Within Boltzmann equation in r2SCAN+rVV10, PbSb2Te4 (space group R-3m) is found to have an off-diagonal share of the lattice thermal conductivity at 300 K from r2SCAN Boltzmann transport of 18.53 %, a κ_L anisotropy (max/min) at 300 K from the r²SCAN phonon BTE of 2.35, a lattice contribution to the thermal conductivity along the least conducting axis at 300 K, calculated by solving the BTE with the r²SCAN functional of 0.56 W/mK, a ⟨Γ/ω⟩ (phonon BTE, r2SCAN, 300 K) of 3.90 % and a lattice thermal conductivity (κ_xx + κ_yy + κ_zz)/3 at 300 K (r2SCAN, BTE) of 1.06 W/mK. TiGa4O8 (space group C2/m) was studied in Boltzmann equation in r2SCAN, where its off-diagonal share of the lattice thermal conductivity at 300 K from r2SCAN Boltzmann transport equals 5.04 %, its κ_L anisotropy (max/min) at 300 K from the r²SCAN phonon BTE equals 3.15, its lattice contribution to the thermal conductivity along the least conducting axis at 300 K, calculated by solving the BTE with the r²SCAN functional equals 5.39 W/mK, its ⟨Γ/ω⟩ (phonon BTE, r2SCAN, 300 K) equals 2.32 %, its lattice thermal conductivity (κ_xx + κ_yy + κ_zz)/3 at 300 K (r2SCAN, BTE) equals 10.12 W/mK and its r2SCAN orientationally averaged lattice thermal conductivity κ_lat for 20 nm grains at 300 K equals 4.58 W/mK. CdAg2SiTe4 (space group I-42m) was studied in Boltzmann equation in r2SCAN, where its off-diagonal share of the lattice thermal conductivity at 300 K from r2SCAN Boltzmann transport equals 9.56 %, its lattice thermal conductivity anisotropy κ_max/κ_min at 300 K (r2SCAN) equals 1.18, its smallest principal value of the lattice thermal conductivity tensor at 300 K calculated with the r²SCAN functional equals 0.88 W/mK, its mean relative phonon linewidth at 300 K (r2SCAN) equals 5.0 % and its lattice thermal conductivity (κ_xx + κ_yy + κ_zz)/3 at 300 K (r2SCAN, BTE) equals 0.99 W/mK. Within Boltzmann equation in r2SCAN, beta-NaFeO2-type ZnGeN2 is found to have an off-diagonal share of the lattice thermal conductivity at 300 K from r2SCAN Boltzmann transport of 0.00 %, a κ_L anisotropy (max/min) at 300 K from the r²SCAN phonon BTE of 1.07, a smallest principal value of the lattice thermal conductivity tensor at 300 K calculated with the r²SCAN functional of 61.9 W/mK, a ⟨Γ/ω⟩ (phonon BTE, r2SCAN, 300 K) of 0.70 % and a lattice thermal conductivity (κ_xx + κ_yy + κ_zz)/3 at 300 K (r2SCAN, BTE) of 63.95 W/mK. Ca3CdO4 (space group Imm2) was studied in Boltzmann equation in r2SCAN, where its off-diagonal share of the lattice thermal conductivity at 300 K from r2SCAN Boltzmann transport equals 2.00 %, its κ_L anisotropy (max/min) at 300 K from the r²SCAN phonon BTE equals 2.11, its lattice contribution to the thermal conductivity along the least conducting axis at 300 K, calculated by solving the BTE with the r²SCAN functional equals 8.79 W/mK, its mean relative phonon linewidth at 300 K (r2SCAN) equals 1.7 % and its lattice thermal conductivity (κ_xx + κ_yy + κ_zz)/3 at 300 K (r2SCAN, BTE) equals 12.95 W/mK. alpha-MoO3 was studied in Boltzmann equation in r2SCAN+D4, where its off-diagonal share of the lattice thermal conductivity at 300 K from r2SCAN Boltzmann transport equals 4.00 %, its lattice thermal conductivity (κ_xx + κ_yy + κ_zz)/3 at 300 K (r2SCAN, BTE) equals 7.57 W/mK, its average frequency-normalised phonon broadening at 300 K from r2SCAN including dispersion interactions equals 2.1 %, its lattice contribution to the thermal conductivity along the least conducting axis at 300 K, calculated by solving the BTE with the r²SCAN functional equals 2.11 W/mK and its κ_lat anisotropy (most conductive over least conductive direction) at T = 300 K in r2SCAN with a dispersion correction equals 5.36. Within Boltzmann equation in r2SCAN, AlNaK2P2 (space group Ibam) is found to have an off-diagonal share of the lattice thermal conductivity at 300 K from r2SCAN Boltzmann transport of 5.69 %, a κ_L anisotropy (max/min) at 300 K from the r²SCAN phonon BTE of 2.33, a lattice contribution to the thermal conductivity along the least conducting axis at 300 K, calculated by solving the BTE with the r²SCAN functional of 1.65 W/mK, a ⟨Γ/ω⟩ (phonon BTE, r2SCAN, 300 K) of 1.85 % and a r2SCAN direction-averaged lattice thermal conductivity κ_L at 300 K of 2.7 W/mK. Within Boltzmann equation in r2SCAN, hafnon (HfSiO4) is found to have an off-diagonal share of the lattice thermal conductivity at 300 K from r2SCAN Boltzmann transport of 2.00 %, a κ_L anisotropy (max/min) at 300 K from the r²SCAN phonon BTE of 1.15, a lattice contribution to the thermal conductivity along the least conducting axis at 300 K, calculated by solving the BTE with the r²SCAN functional of 19.34 W/mK, a ⟨Γ/ω⟩ (phonon BTE, r2SCAN, 300 K) of 1.00 % and a r2SCAN direction-averaged lattice thermal conductivity κ_L at 300 K of 20.3 W/mK. As measured, it has a thermal conductivity of 11 W/(m K) (polycrystal, 295 K).